Formula & Space group & Case & observed & Functional & Remark & Result \\
\hline
cobalt tungsten silicide (Co$_2$WSi$_3$) & P$\bar{4}$m2, tetragonal & +1.6% biaxial strain in the (001) plane & - & hybrid DFT (HSE06) & - & out-of-plane strain normal to (001) -1.198 % \\
Sr$_4$PBr$_5$ & C2/m, monoclinic & - & - & DD-r2SCANH & - & calculated band-gap energy 3.9 eV \\
LiNbO3-type zinc metastannate & R3c, rhombohedral & +0.75% biaxial strain in the (11-20) plane & - & PBEsol+D3(BJ) & doubtful & harmonic average of the effective mass of holes over crystal directions 2.589 m_0 \\
RbMnCl3 & P4/mbm & spins 120° spiral & - & LDA+U & - & net magnetization 0.0 Bohr magnetons per atom \\
marcasite iron(II) disulfide & - & - & volume 13.61 Å³/atom (diffraction) & r2SCAN+rVV10 & - & volume per atom 13 Å^3/atom \\
Pb$_2$Zn$_4$SSe$_5$ & P3m1, trigonal & - & - & DFT (LDA) & - & calculated band-gap energy 0.5 eV \\
intermetallic CrGa & Pm$\bar{3}$m, cubic & -0.8% uniaxial strain along [111] & unstrained CrGa (R-3m): volume 13.78 Å³/atom (diffraction) & DFT (r2SCAN) & - & volume per atom 15 Å^3/atom \\
BaHSeI & P6$_3$mc, hexagonal & on the lattice of BaHSI & - & DFT (r2SCAN) & doubtful & harmonic average of the effective mass of holes over crystal directions 1.990 m_0 \\
nickel platinum silicide (NiPt$_3$Si$_8$) & Pm$\bar{3}$m, cubic & +2.4% biaxial strain in the (110) plane & - & PET-OMAD-S (machine-learned potential) & - & volume per atom 15 Å^3/atom \\
1T-palladium diselenide & - & +2% uniaxial strain along [1-100] & unstrained PdSe2 (distorted pyrite-type orthorhombic, Pbca): band gap 0.4 eV & hybrid DFT (HSE06) & - & calculated band-gap energy 0.0 eV \\
In$_4$P$_2$BiSb & Pm, monoclinic & Pm order with 50% unlike pairs & - & PET-MAD-S 1.6 (machine-learned potential) & - & volume per atom 31 Å^3/atom \\
lutetium copper cadmium arsenide (LuCuCdAs$_2$) & P3m1, trigonal & on the lattice of LuCuZnAs2 & - & HSEsol & - & calculated band-gap energy 0.5 eV \\
Cu$_2$ZnGeTe$_4$ & I$\bar{4}$, tetragonal & at 4.5 GPa & - & vdW-DF2 & - & calculated band-gap energy 0.0 eV \\
WMoIr2Ru4 & Amm2 & constrained to the WMoIr2Co4 lattice & - & MGGAC & - & mean density of states in a window of roughly ±0.2 eV centred on E$_F$ 0.487 states/eV per atom \\
L12 PtNi3 & Pm-3m & spins alternating (111) planes & PtNi3 (Cu3Au type, Pm-3m): saturation moment per atom 0.415 μB (0 K, ordered state) & hybrid DFT (HSE06) & - & net magnetization 0.0 Bohr magnetons per atom \\
IrRh2Co2Ni3 & Fmmm & - & - & DFT-PBEsol & - & mean density of states in a window of roughly ±0.2 eV centred on E$_F$ 1.361 states/eV per atom; spin polarisation near the Fermi level -28.63 %; maximum local spin moment 1.543 Bohr magnetons \\